Computed values

ZrTaNbN$_{3}$ (Imm2), (001) plane strained biaxially by +2.4%, remaining dimensions unchanged
functional: DFT-LDA
density of states within about 0.2 eV of the Fermi level: 0.423 states/eV per atom
energy relative to the unstrained cell: 27.33 meV/atom
mean in-plane stress, positive in tension: 16.23 GPa

GaSc3N4 (C2/m)
functional: DFT (PBE)
hole mass (harmonic mean over directions): 0.466 m_e

TmVMn$_{4}$Fe$_{7}$ (Imm2)
functional: DFT (PBE)
volume: 12.4 Å³ per atom

3R-copper aluminum dioxide
functional: DFT (PBE)
lowest optical phonon at the zone centre (negative if imaginary): 152.1 cm⁻¹
mean electronic relative permittivity: 5.512
long-wavelength refractive index (mean over directions): 2.348
birefringence (extraordinary less ordinary index): -0.307
lab value: electronic permittivity 3.6 (single crystal, along c, refractive index from interference fringes)